Formula  Symmetry  System  Functional  Remark  Result  observed
Cu3Au-type ZrPt3  -  -0.75% biaxial strain in the (001) plane  MS-B86bl  -  volume 15.9 Å³/atom  unstrained ZrPt3 (Pm-3m): volume 15.88 Å³/atom (diffraction)
TiAsH  F-43m, #216  -  TM  -  density of states within about 0.2 eV of the Fermi level 0.694 states/eV per atom; mean Fermi velocity 2.275 10⁵ m/s  -
scandium indium nitride ScInN2  P2/m, #10  -  PET-OMAD-S (machine-learned potential)  without LO-TO splitting  highest zone-center phonon 588 cm-1  -
lanthanum copper antimonide LaCuSb2  P4/nmm, #129  -  DFT (r2SCAN)  -  volume 25.1 Å³/atom  -
Cd2Zn3STe4  R3m, #160  -  DFT (PBEsol)  -  bulk modulus 48 GPa  -
HfSn2GeO8  Cmmm  -  DFT (r2SCAN)  -  lattice constant a 6.624 Å; lattice constant b 6.644 Å; lattice constant c 6.269 Å; density 7.421 g/cm³; mean distance to the nearest neighbour 1.976 Å  -
intermetallic NbNiPt2  Pmmn, #59  -  HSEsol  -  calculated band gap 0.00 eV  -
intermetallic MnCoPtNi  P-1, #2  -  hybrid DFT (HSE06)  -  magnetic moment 1.88 μB/atom  -
titanium lead germanide Ti8PbGe3  Imm2, #44  at 7.5 GPa  DFT (r2SCAN)  -  lattice constant a 4.495 Å; lattice constant b 10.69 Å; lattice constant c 7.803 Å; density 7.159 g/cm³; mean distance to the nearest neighbour 2.586 Å; shortest distance from Ge to its first shell of neighbours 2.520 Å  -
magnesium aluminum niobium oxide Mg4AlNbO8  F-43m, #216  -  DFT (LDA)  -  volume 10.2 Å³/atom  -
niobium nickel silicide NbNi2Si3  P-4m2, #115  on the lattice of VNi2Si3  hybrid DFT (HSE06)  without LO-TO splitting  highest zone-center phonon 420 cm-1  -
BaGa2SiIn  Fmm2  -  DFT (PBEsol)  -  mean distance from Si to its 4 nearest neighbours 2.608 Å  -
La2Zn2PSbO2  P4mm, #99  -  DFT (LDA)  -  volume 18.7 Å³/atom  -
intermetallic BaPd2Zn2  Fmmm, #69  -  DFT (PBEsol)  -  density of states within about 0.4 eV of the Fermi level 0.374 states/eV per atom; highest zone-centre vibration of the computed cell 187.3 cm⁻¹  -
Ag  -  -  DFT (PBEsol)  -  density of states within about 0.2 eV of the Fermi level 0.263 states/eV per atom; mean Fermi velocity 14.19 10⁵ m/s; Drude plasma energy (mean over directions) 9.197 eV; resistivity times mean free path, ρλ (mean over directions) 8.363 10⁻¹⁶ Ω m²  plasma energy 9.01 eV
molybdenum phosphide MoP  P-6m2, #187  -1.5% biaxial strain in the (11-20) plane  DFT (LDA)  without LO-TO splitting  highest zone-center phonon 436 cm-1  unstrained MoP (P-6m2): highest zone-centre phonon 409 cm⁻¹ (single crystal, Raman at room temperature)
CuAu-type InMg  -  -  PET-OMat-S (machine-learned potential)  -  volume 23.5 Å³/atom  volume 23.03 Å³/atom (diffraction)
LiH2PO3S  Cm, #8  -  DFT (PBEsol)  -  volume 11.9 Å³/atom  -
Li3SbS4  P-43m, #215  +1% biaxial strain in the (001) plane, other dimensions held  MACE-MPA-0 (machine-learned potential)  -  energy relative to the unstrained cell 0.823 meV/atom; mean in-plane stress, positive in tension 0.574 GPa  -
Ba2ErTaO6  Fm-3m  -  DFT (r2SCAN)  -  density of states within about 0.2 eV of the Fermi level 0.818 states/eV per atom; spin polarisation near the Fermi level -100 %; largest spin moment on one atom 2.884 μB  -
Cu2CdSiSTe3  Cm, #8  -  hybrid DFT (HSE06)  -  mean distance from Te to its 4 nearest neighbours 2.645 Å  -
θ-MnN  I4/mmm  +3% uniaxial strain along [110]  EV93  -  magnetic moment 0.00 μB/atom  -
barium chloride Ba2Cl5  Ibam, #72  -  DFT (r2SCAN)  -  lowest optical phonon at the zone centre (negative if imaginary) 57.32 cm⁻¹  -
Sr2AgMg  Amm2  -  DFT (PBEsol)  -  density of states within about 0.2 eV of the Fermi level 0.726 states/eV per atom; mean Fermi velocity 4.225 10⁵ m/s  -